DFT results

L12 Ni3Fe in Pm-3m by LDA => cell volume per atom 10.2 Å^3/atom; vs lab value: volume = 11.14 Å³/atom (diffraction)
Li$_4$CaPbTa$_4$O$_{14}$ in Cmmm, no. 65 by GGA-PBEsol => electron effective mass m* 0.43 mₑ
Cs$_2$HgGeCl$_6$ in Amm2, no. 38, neutral Cu interstitial defect (Cu$_\text{i}$), vs. pure elements, 30 atoms/cell by SevenNet-l3i5 (machine-learned potential) => defect formation enthalpy ΔH$_f$ 1.45 eV
Ca$_3$CO in Pm-3m, no. 221 by GGA-PBE => cell parameter a 4.528 Å, ρ$_{calc}$ 2.651 g/cm3, mean nearest-neighbour distance 2.452 Å, avg. distance from C to its 12 NNs 3.202 Å
CsLuS$_2$ in R-3m, no. 166, (11-20) facet, 7.9 Å slab by GGA-PBEsol => electron affinity χ 1.90 eV
CaCl2-type GeO2 in Pnnm, F substituting for O, under -1% of biaxial strain in the (100) plane, 1 in 16 by LDA (remark: doubtful: it includes the strain energy of another functional's geometry) => substitution energy 0.97 eV
RuCoSi2 in P21, (100) surface, 9.1 Å film by PET-OMat-S (machine-learned potential) => surface formation energy 2.41 J/m^2
W$_3$S$_4$Se$_2$ in P3m1, no. 156, neutral S vacancy (VS) (site 1 of 4), 36 atoms/cell by PBE0@PBE => theoretical widest gap in the density of states around E$_F$ 1.456 eV, theoretical energy of the lowest unoccupied state relative to the highest occupied state 1.456 eV
α-LiAlO2 in R-3m, (11-20) surface, 9.8 Å film by GGA-PBE => theoretical smallest valence-to-conduction band gap at the same k-point 3.502 eV
Ru$_3$Ag in P4/mmm, no. 123, (110) facet, 5.7 Å slab by GGA-PBEsol => near-Fermi-level density of states (DOS, window half-width ≈ 0.2 eV) 1.425 states/eV per atom
In$_2$GaP$_3$ in P3m1, no. 156 by PBE+D3(BJ) => theoretical widest gap in the density of states around E$_F$ 0.746 eV, theoretical energy of the lowest unoccupied state relative to the highest occupied state 0.746 eV
copper iron tin sulfide (Cu$_2$FeSnS$_4$) in Fmm2, no. 42 by GGA-PBEsol => cell parameter a 7.624 Å, unit cell dimension b 7.625 Å, lattice parameter c 10.53 Å
Cd$_3$Hg$_3$Se$_2$Te$_4$ in P3m1, no. 156, In substitutional on Cd (InCd) (next to 3 Se and 1 Te), 1/9 substitution by GGA-PBEsol (remark: doubtful: the moment doesn't fit the electron count, so bands are partly filled on this k-mesh) => total spin moment m$_s$ of the cell 0.555 μB, maximum local spin moment 0.081 μB
4H-SiC in P63mc, (10-10) surface, 8.1 Å film, hydrogen-capped by HSE06@PBE => E$_{vac}$ − E$_{VBM}$ 5.63 eV
C15 TaV2 in Fd-3m, neutral V vacancy, 24-atom cell by r²SCAN => near-Fermi-level density of states (DOS, window half-width ≈ 0.4 eV) 1.132 states/eV per atom
hcp palladium in P6$_3$/mmc, no. 194, (10-10) facet, 18.8 Å slab by r²SCAN => near-Fermi-level density of states (DOS, window half-width ≈ 0.2 eV) 2.090 states/eV per atom